Computed values

Experimentally, RbScSe2O6 (P63mc) has an optical gap of 4.9 eV (298 K, UV-vis diffuse reflectance). DD-r2SCANH gives RbScSe2O6 (P63mc) a theoretical largest eigenvalue gap in the neighborhood of the Fermi level of 7.786 eV and a theoretical HOMO-LUMO energy gap ΔE_HL of 7.786 eV.
HSE predicts that a neutral As-site vacancy (VAs) (site 2 of 3) in GaAl5PAs5 (R3) (24-atom simulation cell) has a theoretical largest eigenvalue gap in the neighborhood of the Fermi level of 0.743 eV and a theoretical HOMO-LUMO energy gap ΔE_HL of 0.000 eV.
HSE gives CsH2SI (P21/m) a theoretical largest eigenvalue gap in the neighborhood of the Fermi level of 4.725 eV and a theoretical HOMO-LUMO energy gap ΔE_HL of 4.725 eV.
PBE0 gives a neutral Sn-site vacancy (VSn) (site 1 of 2) in MgPb3Sn2Se6 (P3m1) (36-atom simulation cell) a theoretical largest eigenvalue gap in the neighborhood of the Fermi level of 0.478 eV and a theoretical HOMO-LUMO energy gap ΔE_HL of 0.000 eV.
HSE predicts that a neutral S-site vacancy (VS) (site 3 of 3) in Mg2Zn2S3Se (Pm) (32-atom simulation cell) has a theoretical largest eigenvalue gap in the neighborhood of the Fermi level of 3.053 eV and a theoretical HOMO-LUMO energy gap ΔE_HL of 3.053 eV.
mBJ gives a Zn substitutional on Ge (ZnGe) (4-fold site) in Ge3N4 (I41/amd) (1 of 12 replaced) a theoretical largest eigenvalue gap in the neighborhood of the Fermi level of 2.206 eV and a theoretical HOMO-LUMO energy gap ΔE_HL of 0.000 eV.
B3PW91 gives a Ta substitutional on Mo (TaMo) (site 1 of 2) in tetragonal Gd2Mo3O12 (1 of 6 replaced) a theoretical largest eigenvalue gap in the neighborhood of the Fermi level of 4.328 eV, a theoretical HOMO-LUMO energy gap ΔE_HL of 0.000 eV, a net spin magnetisation per cell of 27 μ_B and a maximum local spin moment of 6.835 μ_B.
HSE gives Ba4HfO6 (R-3c) a theoretical largest eigenvalue gap in the neighborhood of the Fermi level of 4.512 eV and a theoretical HOMO-LUMO energy gap ΔE_HL of 4.512 eV.
HSE gives RbFeS2O8 (P-3) (remark: not the ground state) a theoretical largest eigenvalue gap in the neighborhood of the Fermi level of 3.710 eV, a theoretical HOMO-LUMO energy gap ΔE_HL of 3.710 eV and a maximum local spin moment of 4.248 μ_B.
optB88-vdW gives SrCa3Hf4O12 (Pm) a theoretical largest eigenvalue gap in the neighborhood of the Fermi level of 4.491 eV and a theoretical HOMO-LUMO energy gap ΔE_HL of 4.491 eV.
DFT-LDA gives Ag4CdGe2S7 (Cc) a theoretical largest eigenvalue gap in the neighborhood of the Fermi level of 0.591 eV and a theoretical HOMO-LUMO energy gap ΔE_HL of 0.591 eV.
HSE gives a neutral interstitial Cu atom (Cu_i) in CaMg2S3 (Immm) (30-atom simulation cell) a theoretical largest eigenvalue gap in the neighborhood of the Fermi level of 3.871 eV and a theoretical HOMO-LUMO energy gap ΔE_HL of 0.000 eV.
DSH predicts that Rb2PtH6 (Fm-3m) has a theoretical largest eigenvalue gap in the neighborhood of the Fermi level of 6.758 eV and a theoretical HOMO-LUMO energy gap ΔE_HL of 6.758 eV.
GGA-PBEsol gives a neutral In self-interstitial (In_i) in In2Al4P5Sb (P3m1) (36-atom simulation cell) a theoretical largest eigenvalue gap in the neighborhood of the Fermi level of 0.400 eV and a theoretical HOMO-LUMO energy gap ΔE_HL of 0.000 eV.
HSE gives a Cl substitutional on Se (ClSe) in BeZn3Se4 (P-43m) (1 of 16 replaced) (remark: doubtful: the moment doesn't fit the electron count, so bands are partly filled on this k-mesh) a theoretical largest eigenvalue gap in the neighborhood of the Fermi level of 2.126 eV, a theoretical HOMO-LUMO energy gap ΔE_HL of 0.000 eV, a net spin magnetisation per cell of 0.750 μ_B and a maximum local spin moment of 0.049 μ_B.
HSE predicts that a neutral Al-site vacancy (VAl) (site 1 of 3) in Ga5Al3P2As6 (Pm) (32-atom simulation cell) (remark: doubtful) has a theoretical largest eigenvalue gap in the neighborhood of the Fermi level of 0.975 eV and a net spin magnetisation per cell of 1 μ_B.